r²SCAN predicts that indium(III) nitride (InN) (remark: without LO-TO splitting) has a highest Γ-point phonon frequency of 571 cm⁻¹. Measurements on InN (F-43m) find a highest zone-centre phonon of 457 cm⁻¹ (film, Raman scattering).